DFT results

KNaSe (Pnma) / WC / volume 27.6 Å³ per atom; vs expt.: volume = 28.00 Å³/atom (diffraction)
ZrGa2-type TiAl2, (001) biaxial strain, ε = -2.4% / GGA-PBE / volume 15.5 Å³ per atom; vs expt.: unstrained TiAl2 (Cmmm): volume = 16.09 Å³/atom (diffraction)
Ti2VWSi8 (C222, orthorhombic) / GGA-PBEsol / volume 13.4 Å³ per atom
Hf3N4 (Fd-3m) / MACE-MPA-0 (machine-learned potential) / volume 13.1 Å³ per atom; vs expt.: Hf3N4 (I-43d): volume = 10.75 Å³/atom (diffraction)
Sr2BiTaO6 (I4/m, tetragonal) / LDA / volume 14.2 Å³ per atom
antifluorite potassium monoxide / LDA / volume 19.6 Å³ per atom; vs expt.: volume = 22.22 Å³/atom (diffraction)
C14 Laves phase NbFe2 (P63/mmc, hexagonal), (0001) biaxial strain, ε = -3% / MEAM (force field) / volume 13.3 Å³ per atom
Te2GeO6 (P21/c), +3% uniaxial strain along [001] / GGA-PBEsol / volume 14.8 Å³ per atom; vs expt.: unstrained Te2GeO6 (P21/c): volume = 14.81 Å³/atom (293 K, diffraction)
CaMg4Sc (R3m, rhombohedral) / SevenNet-l3i5 (machine-learned potential) / volume 26.0 Å³ per atom
NaMnP3O9 (P-6c2, hexagonal) / PBE+U / volume 13.5 Å³ per atom
Ga2AlInO6 (R3, rhombohedral), (0001) biaxial strain, ε = -3% / PET-OMat-S (machine-learned potential) / volume 10.0 Å³ per atom
AlN (aluminium nitride), (0001) biaxial strain, ε = +1.5% / LAK / volume 10.7 Å³ per atom; vs expt.: unstrained AlN (P63mc): volume = 10.43 Å³/atom (diffraction)
MgAgCoF6 (P-31c, trigonal) / PBE+U / volume 12.6 Å³ per atom
Hf3CN2 (Fmmm, orthorhombic) / PET-OMat-S (machine-learned potential) / volume 12.0 Å³ per atom
CdSiO3 (cadmium metasilicate) (Cm, monoclinic) / GGA-PBE / volume 12.6 Å³ per atom; vs expt.: CdSiO3 (P21/c): volume = 12.62 Å³/atom (293 K, diffraction)
rhombohedral aluminium carbide / GGA-PBE / volume 11.7 Å³ per atom; vs expt.: volume = 11.42 Å³/atom (diffraction)
InAuO (Cmme, orthorhombic) / LDA / volume 18.9 Å³ per atom
lanarkite (Pb2SO5), (001) biaxial strain, ε = +1% / PET-OMAD-S (machine-learned potential) / volume 15.7 Å³ per atom; vs expt.: unstrained Pb2SO5 (C2/m): volume = 15.61 Å³/atom (diffraction)
ordered Ge0.9Si0.1 (R3m, rhombohedral) / GFN1-xTB (tight binding) / volume 24.1 Å³ per atom
BaCaTi2O6 (P4/mmm, tetragonal) / CHGNet 0.3.0 (machine-learned potential) / volume 12.4 Å³ per atom
In5Sb4Bi (Imm2), +0.75% biaxial strain in the (001) plane / PET-OMat-S (machine-learned potential) / volume 37.4 Å³ per atom
MgZnO2 (R-3m), -1% biaxial strain in the (0001) plane / PET-OMat-S (machine-learned potential) / volume 9.8 Å³ per atom
kesterite-type copper magnesium tin sulfide, (001) biaxial strain, ε = +3% / GGA-PBE / volume 21.6 Å³ per atom
SiO2 (silicon dioxide) (C2/c, monoclinic), under uniaxial strain of +1.6% in the [001] direction / non-SCC DFTB (tight binding) / volume 14.1 Å³ per atom; vs expt.: unstrained SiO2 (C2/c): volume = 17.22 Å³/atom (diffraction)
ZrSn4S10 (P-3m1, trigonal), (0001) biaxial strain, ε = -0.8% / PET-OMat-S+D3(BJ) (machine-learned potential) / volume 22.2 Å³ per atom
Sr5Si3 (I4/mcm, tetragonal), (001) biaxial strain, ε = +0.5% / GGA-PBEsol / volume 31.3 Å³ per atom; vs expt.: unstrained Sr5Si3 (I4/mcm): volume = 32.17 Å³/atom (298 K, diffraction)
hexagonal cadmium(II) telluride / r²SCAN / volume 35.3 Å³ per atom; vs expt.: CdTe (F-43m): volume = 34.01 Å³/atom (diffraction)
Ge (germanium) / GFN1-xTB (tight binding) / volume 24.4 Å³ per atom; vs expt.: volume = 22.63 Å³/atom (298 K, diffraction)
EuPdCdIn (F-43m, cubic) / GGA-PBEsol / volume 21.6 Å³ per atom
B2 NiMn (Pm-3m), +2% biaxial strain in the (001) plane / r²SCAN / volume 12.7 Å³ per atom; vs expt.: unstrained NiMn (Pm-3m): volume = 13.23 Å³/atom (diffraction)
Nb2Cr2CN (P4mm, tetragonal), under uniaxial strain of -4.5% in the [100] direction / GGA-PBEsol / volume 10.9 Å³ per atom
NbAs2 (niobium diarsenide) (C2/m, monoclinic), initialized in the C2 phase / AM05 / volume 17.8 Å³ per atom; vs expt.: volume = 18.01 Å³/atom (295 K, diffraction)